SiC<sub>7</sub> [No. 215], +2.4% biaxial (001) strain at constant perpendicular cell length / PBEsol / lowest optical phonon at the zone centre (negative if imaginary) 514.1 cm⁻¹
TlLiBr<sub>2</sub> [No. 123] / AM05 / calculated band gap 1.88 eV
Li4AgBr5 [I4/mmm] / PET-MAD-S 1.6 (machine-learned potential) / volume 21.6 Å³ per atom
GeSi<sub>2</sub>O<sub>6</sub> [No. 21] / PBE / volume 14.8 Å³ per atom
wurtzite magnesia, ε_[0001] = +1.6%, uniaxial / PBEsol / volume 11.9 Å³ per atom; vs measured: unstrained MgO (Fm-3m): volume 9.31 Å³/atom (296 K, diffraction)
Sr2TiReO6 [Fm-3m] / PBEsol / lattice constant a 7.815 Å / density 7.032 g/cm³ / mean distance to the nearest neighbour 2.115 Å
NbWO4 [Cmmm], -0.8% uniaxial strain along [100] / PBE / longest distance from Nb to its first shell of neighbours 2.076 Å / mean transverse strain 0.152 %
SnSrI<sub>2</sub> [No. 164] / LDA (remark: doubtful: it includes the strain energy of another functional's geometry) / formation energy -1.10 eV per atom
ZrY<sub>2</sub>O<sub>5</sub> [No. 15], +1.5% (001) biaxial strain / PBE / energy relative to the unstrained cell 5.001 meV/atom / mean in-plane stress, positive in tension 3.640 GPa
Cd3SSe2 [Immm] / PBE / density 6.443 g/cm³ / mean distance to the nearest neighbour 2.793 Å / lattice constant a 3.986 Å / lattice constant b 5.667 Å / lattice constant c 12.03 Å / mean distance from the Cd site to its 6 nearest neighbours 2.830 Å
W<sub>3</sub>NbSe<sub>8</sub> [No. 44], at a pressure of 2 GPa / GFN1-xTB (tight binding) / density of states within about 0.4 eV of the Fermi level 0.302 states/eV per atom
WMoSe4 [Pmma], +0.5% biaxial strain in the (001) plane / PBE+D3(BJ) (remark: without LO-TO splitting) / highest zone-center phonon 338 cm⁻¹
Ru<sub>3</sub>Mo [No. 44], ε_[001] = -0.75%, uniaxial / PET-OMat-S (machine-learned potential) / energy relative to the unstrained cell 0.773 meV/atom / uniaxial stress, positive in tension -2.375 GPa
VSbCl [No. 156], cell parameters taken from TaSbCl / PBE+D3(BJ) / magnetic moment 0.37 μB per atom
AlIn<sub>2</sub>PAs<sub>2</sub> [No. 119], cell parameters taken from In<sub>2</sub>GaPAs<sub>2</sub> / r2SCAN+D3(BJ) / calculated band gap 0.86 eV
Zn<sub>2</sub>SiGeN<sub>4</sub> [No. 7], +1% (001) biaxial strain / MACE-MPA-0 (machine-learned potential) / volume 11.4 Å³ per atom
fluorite-type Sn<sub>2</sub>Pt / r²SCAN / density of states within about 0.2 eV of the Fermi level 0.302 states/eV per atom / mean Fermi velocity 9.627 10⁵ m/s
In<sub>3</sub>As<sub>2</sub>Sb [No. 44] / PBEsol / volume 30.3 Å³ per atom
19H-SiC [P3m1], +3% biaxial strain in the (0001) plane, other dimensions held / non-SCC DFTB (tight binding) / energy relative to the unstrained cell 25.86 meV/atom / mean in-plane stress, positive in tension 11.12 GPa
AlInO<sub>3</sub>, sheet, cell parameters taken from GaAlO<sub>3</sub> / LAK (remark: doubtful) / ionization energy 8.72 eV
SnTiPb<sub>2</sub>O<sub>6</sub> [No. 99], ε_[110] = +1%, uniaxial / rVV10 / calculated band gap 1.14 eV
Nb<sub>3</sub>Zr<sub>3</sub>C<sub>4</sub> [No. 156] / LDA / formation energy -0.57 eV per atom
Co3RhAl4 [Im-3m], on the lattice of Ru3RhAl4 / RPBE / magnetic moment 0.03 μB per atom
SiSn [No. 166] / GFN1-xTB (tight binding) / lowest optical phonon at the zone centre (negative if imaginary) 35.94 cm⁻¹